With PBE+U, we obtain for FeSbO4 (F222, no. 22) ((100) in-plane biaxial strain of +0.8%) a largest single-site spin moment (m_max) of 4.225 Bohr magnetons. Calculations on Pd2NBr (P4_2, no. 77) with optB88-vdW (remark: doubtful: it includes the strain energy of another functional's geometry) yield a ΔHf of 0.31 eV per atom. With PW91, we obtain for Pb3TiZr2O9 (Cmmm, no. 65) (pressurized to 12 GPa) a computed bandgap energy of 2.56 eV. With r2SCAN, we obtain for Ru3Ni5Ge2Si2 (P3m1) (+1.6% biaxial strain in the (0001) plane) a D(E) averaged from about 0.4 eV below to about 0.4 eV above EF of 0.597 states/eV per atom. Calculations on AuAgI2 (R3m) with MACE-MPA-0 (machine-learned potential) yield an atomic volume of 35.6 Å3/atom. With PBEsol, we obtain for MnRu2Al (I4/mmm, no. 139) ((001) in-plane biaxial strain of -3%) an atomic volume of 12.5 Å3/atom. With PBE, we obtain for La2YAl3O9 (Cmmm) (+2.4% biaxial strain in the (001) plane) an atomic volume of 11.1 Å3/atom. Calculations on NbMoN2 (P-3m1, no. 164) ((0001) in-plane biaxial strain of -2%) with AM05 yield a D(E) averaged from about 0.2 eV below to about 0.2 eV above EF of 0.372 states/eV per atom, a ⟨vF⟩ of 6.364 10⁵ m/s, an energy difference ΔE with respect to the unstrained lattice of 18.93 meV/atom and an average in-plane stress (tensile positive) of -15.59 GPa. Calculations on CsFeBr4 (P4/mmm, no. 123) with PBEsol yield a largest single-site spin moment (m_max) of 3.509 Bohr magnetons. Calculations on Li4Br3Cl (Pm-3m, no. 221) (shear strain of +1.12% between the [001] and [110] directions) with PBE yield an electron effective mass m* of 0.38 m_0. With rev-vdW-DF2, we obtain for α-PbO an elastic stiffness constant C11 of 65.01 GPa, an elastic stiffness constant C12 of 64.90 GPa, an elastic stiffness constant C13 of 15.42 GPa, an elastic stiffness constant C33 of 19.20 GPa and an elastic stiffness constant C44 of 16.77 GPa. With PBEsol, we obtain for SrB6 (Pm-3m, no. 221) (under uniaxial strain of -2.4% in the [110] direction) a mass density of 3.518 g/cm3, an average nearest-neighbor distance of 1.873 Å, a minimum first-shell distance around B of 1.681 Å, a longest B bond length in the first coordination shell of 1.757 Å and a mean lateral strain ε_lat of 0.656 %. Experimentally, unstrained SrB6 (Pm-3m) has a density of 3.39 g/cm³ (288 K). With r2SCAN, we obtain for SnPbHf2O6 (Amm2) a harmonic mean of the directional hole effective masses of 0.602 m_0. Calculations on Sc8AlInN10 (P4/m, no. 83) (shear strain of +4.5% between the [110] and [001] directions) with GLLB-SC yield a computed bandgap energy of 1.88 eV. With PBEsol, we obtain for GaTaC2 (P6_3mc, no. 186) (keeping the GaVC2 lattice) an average nearest-neighbor distance of 1.956 Å and an average nearest-neighbor distance at the 4-coordinate Ta site of 1.994 Å. Calculations on AuAg (Fd-3m, no. 227) with EAM (force field) yield an atomic volume of 16.8 Å3/atom. Calculations on Li2GeO3 (Cmc2_1, no. 36) ((010) in-plane biaxial strain of +1%) with PBE yield a cell parameter a of 9.789 Å, a unit-cell parameter b of 5.490 Å, a c of 4.981 Å, a mass density of 3.338 g/cm3, an average nearest-neighbor distance of 1.829 Å and a minimum first-shell distance around O of 1.739 Å. When Li2GeO3 (Cmc21) is measured, a = 9.634, b = 5.481, c = 4.843 Å (diffraction, on the paper's own axes). When unstrained Li2GeO3 (orthorhombic, Cmc21) is measured, the density is 3.53 g/cm³. With PBE+U, we obtain for NaVSi2O6 pyroxene a magnetic moment per atom of 0.00 μ_B/atom. Calculations on SnSi4Ge5 (Cm, no. 8) with PET-OMat-S (machine-learned potential) yield a bulk modulus of 64 GPa. With r2SCAN, we obtain for Li2Ni3TeO8 (R-3m, no. 166) a magnetic moment per atom of 0.29 μ_B/atom. With rev-vdW-DF2, we obtain for ZrSn2S6 (C2/m) (-2.25% biaxial strain in the (001) plane) an energy difference ΔE with respect to the unstrained lattice of 10.95 meV/atom and an average in-plane stress (tensile positive) of -3.390 GPa. Calculations on Fe8Co7Ni (P4/mmm, no. 123) (under biaxial strain of -3% in the (001) plane, other dimensions fixed) with PBE yield a magnetic moment per atom of 2.18 μ_B/atom. With PBEsol+D3, we obtain for Se (P3_121, no. 152) a shear modulus (VRH average) of 25.89 GPa, a modulus of elasticity (Hill average) of 63.77 GPa, an elastic stiffness constant C11 of 56.81 GPa, an elastic stiffness constant C12 of 15.71 GPa and an elastic stiffness constant C13 of 33.70 GPa. In the lab, Se (amorphous) shows a shear modulus of 3.74 GPa (glass, listed for glass transition range) and a Young's modulus of 10 GPa. With PBEsol, we obtain for A15 Nb3Pt (Pm-3n, no. 223) (under uniaxial strain of -2% in the [110] direction) a D(E) averaged from about 0.2 eV below to about 0.2 eV above EF of 1.186 states/eV per atom, an energy difference ΔE with respect to the unstrained lattice of 4.742 meV/atom and a uniaxial tensile stress (negative in compression) of -4.391 GPa. With PBE, we obtain for TaSbSe5 (I4mm, no. 107) an atomic volume of 48.4 Å3/atom. Calculations on WC (P63mc) (on the lattice of WN) with SCAN (remark: doubtful) yield a D(E) averaged from about 0.2 eV below to about 0.2 eV above EF of 0.209 states/eV per atom. Calculations on tetragonal BaTiO3 (P4mm) with PBEsol yield an atomic volume of 12.7 Å3/atom. Measurements on it find a volume of 12.86 Å³/atom (diffraction). With rev-vdW-DF2, we obtain for Ni (Fm-3m, no. 225) a D(E) averaged from about 0.2 eV below to about 0.2 eV above EF of 1.667 states/eV per atom, a ⟨vF⟩ of 2.796 10⁵ m/s, a degree of spin polarisation around EF of -79.44 %, a shear modulus (VRH average) of 95.00 GPa, a modulus of elasticity (Hill average) of 247.2 GPa and an elastic stiffness constant C11 of 284.7 GPa. When it is measured, the shear modulus is 78 GPa (approximate value), the Young's modulus is 199.5 GPa (293 K, unmagnetised, soft) and the C11 is 244 GPa (single crystal, 298 K). Calculations on Ba2NbSnO6 (P4/mmm, no. 123) with SevenNet-0 (machine-learned potential) (remark: without LO-TO splitting) yield a highest-frequency Γ mode without LO–TO splitting of 517 cm⁻¹. Calculations on Eu2Zn2As3 (C2/m, no. 12) with PBE+U yield a largest single-site spin moment (m_max) of 6.730 Bohr magnetons. Calculations on baddeleyite-type TiO2 (P21/c) with PET-OMat-S (machine-learned potential) yield a bulk modulus of 144 GPa. In the lab, it shows a bulk modulus of 304 GPa (powder, X-ray diffraction at 15-42 GPa). With PBE+D3(BJ), we obtain for VW2MoSe8 (P3m1) an atomic volume of 19.7 Å3/atom.